- Cd2V2O7 in P-31m: r2SCAN+U atomic volume 16.6 Å^3/atom; vs measured: Cd2V2O7 (P-1): volume = 12.79 Å³/atom (296 K, diffraction)
- PrAg5Zn in I-4m2: r2SCAN meta-GGA enthalpy of formation -0.18 eV atom⁻¹
- Ba2AlPaO6 in Fm-3m: HSE06 hybrid DFT calculated lowest direct bandgap 5.16 eV
- MnS in P4/nmm: r2SCAN+rVV10 volumetric mass density 3.69 g cm⁻³, cohesion energy 4.29 eV atom⁻¹; vs measured: MnS (Fm-3m): cohesive energy = 773.7 kJ/mol (enthalpy of atomisation at 298 K); MnS (α, Fm-3m): density = 3.99 g/cm³ (pycnometry)
- Ba2Ag3P2I in R-3m: DFT (PBE) enthalpy of formation -0.74 eV atom⁻¹
- Y2BrCl5 in Amm2: HSE06 hybrid DFT calculated band gap 4.39 eV
- Na2SiSe3 in C2/m: HSE06 hybrid DFT calculated lowest direct bandgap 2.76 eV
- CaSeO4 in I4_1/a: r2SCAN meta-GGA calculated lowest direct bandgap 4.51 eV
- ScOF in Pbcm: HSE06 hybrid DFT net spin moment 0.00 μB/atom
- NaLaVO4 in P4/nmm: r2SCAN+U atomic volume 12.8 Å^3/atom
- Tl2CuF4 in Cmce: r2SCAN+rVV10 atomic volume 16.4 Å^3/atom
- TaOsBe2 in Fm-3m: DFT (PBE) enthalpy of formation -0.10 eV atom⁻¹
- CaRu2SiAs in I4mm: PBEsol with the coupling to phonons Sommerfeld coefficient 9.56 mJ/(mol K²)
- CsNbN2 in Fd-3m: r2SCAN meta-GGA net spin moment 0.00 μB/atom
- Hg2FeWO6 in C2/m: r2SCAN+U volumetric mass density 7.01 g cm⁻³, energy relative to the most stable decomposition products 105 meV atom⁻¹
- Ni6GeBi3S4 in Cm: r2SCAN+rVV10 volumetric mass density 8.19 g cm⁻³, cohesion energy 4.16 eV atom⁻¹, DOS(EF) 0.331 per eV per atom
- BOF in Pca21: r2SCAN meta-GGA net spin moment 0.00 μB/atom
- GaAl3N4 in P6_3mc: r2SCAN meta-GGA atomic volume 10.7 Å^3/atom
- Rb5Fe3Cl12 in P1: r2SCAN+U+rVV10 calculated band gap 0.51 eV
- Sr2MnIrO6 in Cmc2_1: r2SCAN meta-GGA net spin moment 0.20 μB/atom
- Sc3IrC in Pm-3m: DFT (PBE) volumetric mass density 6.55 g cm⁻³, energy relative to the most stable decomposition products 160 meV atom⁻¹, cohesion energy 6.04 eV atom⁻¹, DOS(EF) 0.44 per eV per atom
- AlOI in Pca21: r2SCAN+D4 net spin moment 0.00 μB/atom
- PrSbTe in Pnma: DFT (PBE) enthalpy of formation -1.18 eV atom⁻¹
- double perovskite LiBa2ReO6: r2SCAN meta-GGA calculated band gap 2.30 eV
- Sr2RhSbO6 in P2_1/c: DFT (PBE) volumetric mass density 6.32 g cm⁻³, energy relative to the most stable decomposition products 47 meV atom⁻¹, cohesion energy 4.90 eV atom⁻¹
- CaRu4B4 in P4_2/n: DFT (PBE) volumetric mass density 7.21 g cm⁻³, cohesion energy 6.35 eV atom⁻¹, DOS(EF) 0.89 per eV per atom
- Rb2MnCl6 in Fm-3m: r2SCAN meta-GGA enthalpy of formation -1.75 eV atom⁻¹
- Cs2BaHgCl6 in Fm-3m: r2SCAN+rVV10 atomic volume 34.9 Å^3/atom
- Bi2SiO5 in C2/c: HSE06 hybrid DFT calculated band gap 3.76 eV
- Pa3Os2RhP3 in P3m1: DFT (PBEsol) volumetric mass density 13.23 g cm⁻³, DOS(EF) 0.38 per eV per atom
- RbMnF4 in P2_1/c: DFT (PBE) calculated lowest direct bandgap 1.56 eV
- Mg3MnH7 in P6_3/mmc: r2SCAN meta-GGA enthalpy of formation -0.28 eV atom⁻¹